DFT-PBEsol run on CrAsO₄ in Cmcm (remark: not the ground state) finished: largest local magnetic moment (spin contribution) = 2.765 Bohr magnetons
PBE+U run on TiCr₂O₆ in P4₂/mnm finished: largest local magnetic moment (spin contribution) = 2.390 Bohr magnetons
hybrid DFT (HSE06) run on NaCrMn3O8 in P-1 finished: largest local magnetic moment (spin contribution) = 2.975 Bohr magnetons
PBE+U run on Ba₂ZrMnO₆ in Fm3̄m finished: largest local magnetic moment (spin contribution) = 3.090 Bohr magnetons
DFT-PBE run on CaMn₂Sb₂ in P3̄m1, -2.4% biaxial strain in the (0001) plane finished: largest local magnetic moment (spin contribution) = 3.479 Bohr magnetons [experimental value: unstrained CaMn2Sb2 (P-3m1): ordered moment 3.4 μB (for Mn, neutron diffraction)]
HSEsol run on MoTa₂VO₈ in Cm, +1% biaxial strain in the (001) plane, other dimensions held finished: largest local magnetic moment (spin contribution) = 1.740 Bohr magnetons
DFT-PBE run on Na₂FeCdAs₂ in P4̄m2, spins alternating (100) planes finished: largest local magnetic moment (spin contribution) = 2.978 Bohr magnetons
DFT-PBE run on TiCoGe in P6̄2m finished: largest local magnetic moment (spin contribution) = 0.246 Bohr magnetons